Crystal & Symmetry & Case & Theory & V/N [Å3/atom] & measured \\
\hline
Mg3Sb2As2P2 & P-42m & 2 + 2 superlattice & DFT (PBEsol) & 27 & - \\
Sc2AlGaN4 & Cm & 1 + 1 superlattice & SevenNet-0 (machine-learned potential) & 10 & - \\
trigonal Zr2CN & P-3m1, #164 & 1 + 1 superlattice & optB88-vdW & 13 & - \\
orthorhombic HfSiO4 (hafnium(IV) silicate) & Cmmm, #65 & - & AM05 & 10 & HfSiO4 (I41/amd): volume 10.73 Å³/atom (diffraction) \\
ThNBr & P4/nmm & - & r2SCAN meta-GGA & 22 & - \\
TiSnO4 & P-421m & 2 + 2 superlattice & r2SCAN meta-GGA & 11 & - \\
WMoSe2S2 & P3m1 & 2 + 2 superlattice & PBE+D3(BJ) & 19 & - \\
monoclinic MgZnSn2Se4 & Pm, #6 & 2 + 2 superlattice & DFT (PBEsol) & 27 & - \\